Simulation summary

Within rev-vdW-DF2, trigonal GeSb₄Se₇ [P3̄m1] (P = 8 GPa) is found to have a volume of 23.1 Å³/atom. Within DFT-LDA, tetragonal Hf₂TaTiCr₈ [P4̄m2] is found to have a theoretical band gap of 0.00 eV. In the lab, C9H8BrNO (P-1) shows a volume of 10.67 Å³/atom (298 K, diffraction). triclinic C₉H₈BrNO [P1̄] was studied in MACE-MPA-0+D3(BJ) (machine-learned potential), where its volume equals 10.7 Å³/atom. tetragonal Ir₃RuCu₂ [P4mm] was studied in SevenNet-l3i5 (machine-learned potential), where its formation energy equals 0.05 eV/atom.